| Compound | Symmetry | System | Method | Result | measured |
|---|---|---|---|---|---|
| orthorhombic GaNdO3 | - | - | LAK | formation energy from the elements -2.93 eV/atom | - |
| AsNb2Rb3Se11 | Cc | - | r2SCAN meta-GGA | cell volume per atom 30.5 Å3/atom | volume = 29.12 Å³/atom (diffraction) |
| Cu2O2Sr | I4_1/amd | - | BEEF-vdW | theoretical band gap 1.84 eV | band gap = 3.2 eV (p-type) |
| tetragonal AuCl3Cs perovskite | - | - | HSEsol | formation energy from the elements -1.15 eV/atom | - |
| NaP2S6Yb | P-1 | - | r2SCAN meta-GGA | lattice parameter a 6.935 Å; b-axis lattice constant 7.127 Å; lattice parameter c 9.165 Å; lattice angle α 86.99 degrees; unit-cell angle β 87.95 degrees; lattice angle γ 88.47 degrees | - |
| CaB3O3(OH)5·4H2O | P21/c | - | r²SCANh | theoretical E_g (direct) 6.58 eV | - |
| RhSb3 | Im-3 | - | RPBE | lattice parameter a 9.440 Å | a = 9.229 Å (skutterudite, 298 K) |
| 2H-MoSe2 | P6_3/mmc | - | vdW-DF3-opt2 | elastic tensor component C33 52.9 GPa; elastic tensor component C44 17.8 GPa; elastic tensor component C66 68.5 GPa | C33 = 54.9 GPa (femtosecond pump-probe), C44 = 18.8 GPa (single crystal, micro-Brillouin light scattering), C66 = 71 GPa (single crystal, micro-Brillouin light scattering) |
| B2 CoZr | - | - | PBE+D3 | cell volume per atom 15.7 Å3/atom | volume = 16.09 Å³/atom (diffraction) |
| BaV2O6·H2O | P2_12_12_1 | - | HSEsol | compression modulus 35 GPa | - |
| B19 MoPt | - | - | revPBE+D3 | cell volume per atom 14.7 Å3/atom | - |
| zinc-blende HgSe | F-43m | - | AM05 | formation energy from the elements -0.24 eV/atom | formation enthalpy = -46 kJ/mol (298 K, thermochemical tables) |
| K2ZnSn2Se6 | P4/ncc | on the r2SCAN+rVV10 structure | G0W0 from r²SCAN | theoretical band gap 3.05 eV | K2ZnSn2Se6 (tetragonal): band gap = 1.71 eV |
| BaNd2O5Zn | I4/mcm | - | r2SCAN meta-GGA | static relative permittivity 24.3 | static permittivity = 22.6 (ceramic, at 8.9 GHz) |
| magnesite (CMgO3) | - | - | DFT-LDA | lattice parameter a 4.598 Å; lattice parameter c 14.593 Å | a = 4.633, c = 15.016 Å (magnesite) |
| AuHf | P4/nmm | - | PBE0 | cell volume per atom 19.4 Å3/atom | - |